Computed values

[r2SCAN meta-GGA] orthorhombic MgIn₃Sn₂(010) slab (space group Cmmm), 14.3 Å thick film (remark: doubtful): density of states within about 0.2 eV of the Fermi level = 0.479 states/eV per atom
[r²SCAN+rVV10] fergusonite YNbO₄, bismuth on the yttrium site (Bi_Y), 1 out of 4: calculated widest gap near the Fermi level = 3.459 eV, calculated gap between filled and empty levels = 3.459 eV [measured: undoped YNbO4 (C2/c): optical gap = 4.4 eV (luminescence excitation spectrum)]
[DFT (PBEsol)] trigonal LiNi₂Cu₉ (space group P3̄m1): energy of formation = -0.01 eV per atom
[r2SCAN meta-GGA] monoclinic Ta₂Nb₅ (space group C2/m): lattice constant a = 9.907 Å, lattice constant b = 4.674 Å, lattice constant c = 5.475 Å
[DFT-LDA] tetragonal PdNi₄Cu₄(110) slab (space group I4/mmm), 10.7 Å thick film: net moment = 0.16 μB per atom
[HSE06 hybrid DFT] tetragonal La₂CuZn₄Al₃ (space group P4̄m2), neutral lanthanum on the zinc site (La_Zn) (site 3 of 3), cell size N_atoms = 30: density of states within about 0.4 eV of the Fermi level = 0.358 states/eV per atom
[HSE06 hybrid DFT] orthorhombic BaNiGa₂(001) slab (space group Cmcm), 3.5 Å thick film (remark: doubtful: the k-mesh, or the interpolation on it, may be too coarse): density of states within about 0.2 eV of the Fermi level = 0.434 states/eV per atom
[r2SCAN meta-GGA] tetragonal NaAcPb₂S₄(100) slab (space group I4/mmm), 8.9 Å thick film: surface energy = 0.40 J/m²
[r²SCAN+D3(BJ)] 1T-PdSe₂ (space group P3̄m1): volume = 19.8 Å³ per atom [measured: PdSe2 (Pbca): volume = 21.20 Å³/atom (diffraction)]
[r²SCAN+D3(BJ)] hexagonal MgAlB₄ (space group P6/mmm), tin on the magnesium site (Sn_Mg), 1 out of 4: density of states within about 0.4 eV of the Fermi level = 0.101 states/eV per atom
[HISS] trigonal Y₃IrPdAgIn₃ (space group P3), neutral iridium self-interstitial (Irᵢ), cell size N_atoms = 27: density of states within about 0.4 eV of the Fermi level = 0.398 states/eV per atom
[HSE12s] monoclinic SrAg₃Ga₂(110) slab (space group C2/m), 12.4 Å thick film: density of states within about 0.2 eV of the Fermi level = 0.430 states/eV per atom
[N12] orthorhombic CaMgNi₂In₄(010) slab (space group Amm2), 10.5 Å thick film: work function = 3.58 eV
[HISS] tetragonal MnO₂ (space group I4/m) (remark: not the ground state): largest spin moment on one atom = 2.797 μB [measured: MnO2 (P42/mnm): ordered moment = 2.34 μB (for Mn)]
[DFT (PBEsol)] orthorhombic HgZn₂S₂Te (space group Imm2): energy of formation = -0.48 eV per atom
[DFT (PBEsol)] hexagonal ZnTe (space group P6₃mc), nickel on the zinc site (Ni_Zn), 1 out of 18 (remark: doubtful: the moment doesn't fit the electron count, so bands are partly filled on this k-mesh): net spin moment of the cell = 1.5 μB, largest spin moment on one atom = 0.805 μB
[PET-OMat-S (machine-learned potential)] VCo5Zn2 (space group I4/mmm), neutral Co vacancy (next to 6 Co, 2 V and 4 Zn), 32-atom cell, from the pure elements: defect formation energy = 1.31 eV
[HSE06 hybrid DFT] hexagonal Mo₃Cr₂N₅ (space group P6̄m2), neutral nitrogen-site vacancy (V_N) (next to 6 Cr), relative to the pure elements, supercell of 40 atoms (remark: doubtful: it includes the strain energy of another functional's geometry): defect formation energy = -0.43 eV
[DFT (PBEsol)] orthorhombic Li₂RuSnO₆(100) slab (space group Pnn2), 4.9 Å thick film: surface energy = 0.60 J/m²
[PET-MAD-S 1.6 (machine-learned potential)] monoclinic Ge₃SSeTe(010) slab (space group Cm), 9.9 Å thick film: surface energy = 0.37 J/m²
[r²SCAN+D3(BJ)] Ga3Al5Sb8 (space group R3m): energy of formation = -0.22 eV per atom
[DFT (PBEsol)] orthorhombic ordered Sc₀.₅In₀.₅N (space group Pmc2₁), titanium on the scandium site (Ti_Sc), 1 out of 8: substitution energy = 0.84 eV
[r2SCAN meta-GGA] Al5P2Sb3 (space group I-4m2), Si substituting for P, 1 in 10: lattice constant a = 4.166 Å, lattice constant c = 29.61 Å, mean distance from the doped site to its 4 nearest neighbours = 2.472 Å, change in volume per atom = 0.458 %
[DFT (PBEsol)] monoclinic TiNiSi₄ (space group C2/m), neutral interstitial boron (Bᵢ), cell size N_atoms = 36: density of states within about 0.4 eV of the Fermi level = 0.336 states/eV per atom
[DFT (PBEsol)] LaAlGe₂, (001)-oriented slab, film thickness ~7 Å, plane indexed on the ordered lattice, Co replacing the outermost Al atoms: mean distance to the nearest neighbour = 2.545 Å, height between the outermost atoms = 4.696 Å, distance from a replaced site to the nearest atom of the rest of the film = 2.260 Å
[DFT-LDA] rhombohedral Ni₃Se₂(101̄0) slab, 10.3 Å thick film (remark: doubtful: it includes the strain energy of another functional's geometry): surface energy = 1.16 J/m²
[WC] rhombohedral ordered Ba₀.₅Sr₀.₅Se₀.₅Te₀.₅(112̄0) slab (space group R3m), 9.3 Å thick film: ionization potential = 4.11 eV
[MACE-MPA-0 (machine-learned potential)] ThAsS (space group P4/nmm), (100) surface, 9.9 Å film: surface energy = 0.97 J/m²
[MS1] orthorhombic VRh₂Pt(100) slab (space group Ama2), 6.5 Å thick film (remark: doubtful: it includes the strain energy of another functional's geometry): surface energy = 2.41 J/m²
[MS1] TaReSi (space group P-62m), (10-10) surface, 17.8 Å film (remark: doubtful: it includes the strain energy of another functional's geometry): surface energy = 2.62 J/m²
[TM] NbWPd2Si2 (space group P21/m), (010) surface, 3.7 Å film: work function = 4.65 eV
[EAM (force field)] TiMo3 (space group P21/m): volume = 16.0 Å³ per atom